{"compound": "W2SSe3", "system": "2D sheet, +3% in-plane uniaxial strain perpendicular to the shortest lattice vector, other dimensions fixed", "method": "r²SCAN", "remark": "doubtful", "ionization potential (IP) [eV]": 5.34}
{"compound": "Rb2GeS3", "space_group": "C2/m", "system": "(001) plane strained biaxially by +3%", "method": "PBEsol", "volume [A^3/atom]": 31.3, "measured": "unstrained Rb2GeS3 (C2/m): volume 30.40 Å³/atom (296 K, diffraction)"}
{"compound": "GeSi3O8", "space_group": "Cmmm", "system": "(010) plane strained biaxially by -1.5%", "method": "PET-MAD-S 1.6 (machine-learned potential)", "energy difference ΔE with respect to the unstrained lattice [meV per atom]": 9.832, "avg. in-plane stress (+ = tension) [GPa]": -13.27}
{"compound": "tin(IV) nitride (Sn3N4)", "space_group": "P31c", "method": "PBEsol", "C33 [GPa]": 185.3, "C44 [GPa]": 42.42, "νH": 0.335, "empirical-model Hv [GPa]": 6.641, "speed of sound (longitudinal, polycrystalline) [km/s]": 5.529, "transverse elastic wave velocity in the polycrystal [km/s]": 2.756, "measured": "Sn3N4 (γ, spinel, Fd-3m): Vickers hardness 11 GPa"}
{"compound": "fcc Fe", "space_group": "Fm-3m", "method": "PET-OMat-S (machine-learned potential)", "remark": "not the ground state", "bulk modulus B0 [GPa]": 106, "measured": "bulk modulus 127 GPa (fcc, zero-pressure value from linear pressure fit, synchrotron X-ray diffraction)"}
{"compound": "Sn2SSe", "space_group": "Pmn21", "system": "(010) plane strained biaxially by -2%", "method": "rev-vdW-DF2", "energy difference ΔE with respect to the unstrained lattice [meV per atom]": 6.183, "avg. in-plane stress (+ = tension) [GPa]": -1.927}
{"compound": "In4SeS3", "space_group": "P-3m1", "method": "r2SCAN+D3(BJ)", "calculated Eg [eV]": 1.17}
{"compound": "MoRh3", "space_group": "Pm-3m", "method": "MACE-MPA-0 (machine-learned potential)", "G_Hill [GPa]": 167.0, "aggregate Young's modulus Y (VRH) [GPa]": 421.3, "C11 [GPa]": 472.0, "C12 [GPa]": 204.9, "C44 [GPa]": 194.0, "νH": 0.261}
{"compound": "3C-gallium(III) phosphide", "system": "keeping the AlP lattice", "method": "PBE0", "calculated Eg [eV]": 3.02, "measured": "GaP (F-43m): band gap 2.24 eV (p-type)"}
{"compound": "Mo3Ni", "space_group": "Pm-3m", "method": "PBEsol", "near-Fermi-level density of states (DOS, window half-width ≈ 0.2 eV) [states/eV per atom]": 0.806, "average band velocity magnitude at EF [10⁵ m/s]": 5.407, "C44 [GPa]": 147.7}
{"compound": "MgCuAl4O8", "space_group": "F-43m", "system": "[001] axis strained uniaxially by +2%", "method": "MACE-MPA-0 (machine-learned potential)", "energy difference ΔE with respect to the unstrained lattice [meV per atom]": 1.817, "longitudinal stress in uniaxial tension (+) or compression (−) [GPa]": 3.026}
{"compound": "P", "system": "sheet, +1.6% uniaxial strain along a shortest lattice vector, other dimensions held", "method": "PBEsol", "remark": "without LO-TO splitting", "top zone-centre optical mode [cm-1]": 453}
{"compound": "Hf3ZrO8", "space_group": "P-4m2", "system": "[100] axis strained uniaxially by +1%", "method": "PBE", "remark": "doubtful: the differences between the cells may be largely numerical noise or rounding", "effective mass of electrons [m0]": 1.04}
{"compound": "Ir2Co3Si10", "space_group": "R-3m", "method": "PET-OMat-S (machine-learned potential)", "bulk modulus B0 [GPa]": 150}
{"compound": "CsY2CAs", "space_group": "P4mm", "system": "(001) plane strained biaxially by -1%", "method": "HSE06@PBE", "calculated minimum vertical band gap [eV]": 1.349}
{"compound": "TaNbC2", "space_group": "P-6", "method": "SevenNet-0 (machine-learned potential)", "heat of formation [eV/atom]": -0.16}